Compound & Space group & System & Theory & Remark & Theoretical E_gap [eV] & experiment \\
\hline
rhombohedral NiAg & R3̄m, no. 166 & - & revPBE & - & 0.00 & - \\
hexagonal InVC₂ & P6₃mc, no. 186 & - & DFT-PBEsol & - & 0.51 & - \\
trigonal MgCd₂SnO₄ & P3m1, no. 156 & in the MgCd₂ZnO₄ lattice & DFT-HSE06 & - & 0.00 & - \\
hexagonal cadmium sulphide & P6₃mc, no. 186 & in the CdSe lattice & DFT-HSE06 & - & 1.93 & unstrained CdS (hexagonal, P63mc): band gap = 2.42 eV \\
tetragonal BaPd₂CTe & P4mm, no. 99 & (001) biaxial strain, ε = -3% & rSCAN & - & 0.00 & - \\
trigonal HfZrSnO₆ & P3m1, no. 156 & - & SCAN & - & 3.20 & - \\
InGaAlAs3 & P3m1 & - & DFT-HSE06 & - & 1.04 & - \\
TaWO4 & - & sheet & DFT-PBE & - & 0.00 & - \\
cubic perovskite barium zirconate & - & R3m symmetry prior to optimization & HSE06@PBE & - & 5.05 & band gap = 5.3 eV (cubic perovskite) \\
wurtzite ZnO & P63mc & -0.5% uniaxial strain along [11-20] & PBE0@PBE & - & 3.27 & unstrained ZnO (P63mc): band gap = 3.4 eV (298 K) \\
tetragonal LiAgIn₂Se₄ & I4̄, no. 82 & - & HSE06@PBE & - & 1.69 & - \\
hexagonal BiVSe₄ & P6̄m2, no. 187 & - & r2SCAN+rVV10 & - & 0.00 & - \\
AsSbSTe₂ & - & sheet, -1.5% in-plane biaxial strain & HSE06@PBE & - & 1.56 & - \\
cubic TiTaRuNi & F4̄3m, no. 216 & under 2 GPa & optB86b-vdW & - & 0.00 & - \\
rhombohedral PbHgSeTe & R3m, no. 160 & - & PBEsol+D3(BJ) & - & 0.20 & - \\
B1 aluminum nitride & - & - & DFT-PBE & - & 4.47 & AlN (hexagonal, P63mc): band gap = 6.0 eV \\
monoclinic PtPdSe₄ & P2₁/c, no. 14 & +3% strain along [010], no Poisson relaxation & DFT-PBEsol & doubtful: the gap is so narrow that the bands may be crossed or inverted & 0.12 & - \\
trigonal BaAg₂S₂ & P3̄m1, no. 164 & - & GW (G0W0@PBEsol) & - & 1.59 & - \\
tetragonal AuSn₃ & P4/mmm, no. 123 & - & DFT-PBEsol & - & 0.00 & - \\
HfSn2GeO8 & Pmmm & +1.6% biaxial strain in the (100) plane & DFT-PBE & - & 0.94 & - \\
tetragonal HfTi₃O₈ & P4̄m2, no. 115 & +1% biaxial strain parallel to (100), zero out-of-plane strain & GFN1-xTB (tight binding) & - & 1.53 & - \\
trigonal GeBi₃SbSe₇ & P3m1, no. 156 & - & rSCAN & - & 0.41 & - \\
orthorhombic Sr₂OI₂ & Cmmm, no. 65 & - & HSE06@PBE & - & 3.37 & - \\
monoclinic CdZn₃Te₄ & Cm, no. 8 & (001) biaxial strain, ε = -2.25% & revPBE & - & 1.16 & - \\
24R-silicon carbide & - & applied [0001]–[11̄00] shear of +1.2% & PBE+D3(BJ) & - & 1.63 & unstrained SiC (24R, R3m): band gap = 2.73 eV (8 K, exciton energy gap) \\
trigonal NaLiSO & P3m1, no. 156 & under 10 GPa & PBEsol+D3 & - & 0.00 & - \\
Mg3Zn3Al4N8 & C2 & -3% uniaxial strain along [010] & GLLB-SC & - & 3.47 & - \\
Y3Si6N11 & P4bm & +1% uniaxial strain along [001] & mBJ & - & 4.13 & - \\
orthorhombic In₂SeS & Pmn2₁, no. 31 & - & HSE06@PBE & - & 1.86 & - \\
rhombohedral tricalcium tungstate & R3̄, no. 148 & (0001) biaxial strain, ε = +2% & DFT-r2SCAN & - & 3.69 & unstrained Ca3WO6 (P21/c): band gap = 3.6 eV (powder, diffuse reflectance) \\
tetragonal Cs₂ZnF₄ & I4/mmm, no. 139 & under 2 GPa & DFT-PBE & - & 4.85 & - \\
paraelectric rubidium dihydrogen phosphate & I4̄2d, no. 122 & - & HSE06@PBE & - & 7.08 & - \\